## Cr1 O8 Rb1 S2 [No. 147], in the KCrS2O8 lattice
OFR2 results
magnetization M: 0.25 μB/atom
experimental value: unstrained Cr1 O8 Rb1 S2 (P-3): saturation moment per atom = 0.25 μB (powder, 1.8 K, magnetisation against field)